Within LDA, a two-dimensional structure of SnSb₂Se₂Te₂ in R3m, No. 160 (1 ML) is found to have a theoretical minimum direct band gap of 0.442 eV. Within PBE, rhombohedral gallium fluoride is found to have a V/N of 13 Å^3/atom. As measured, it has a volume of 11.77 Å³/atom (293 K, diffraction).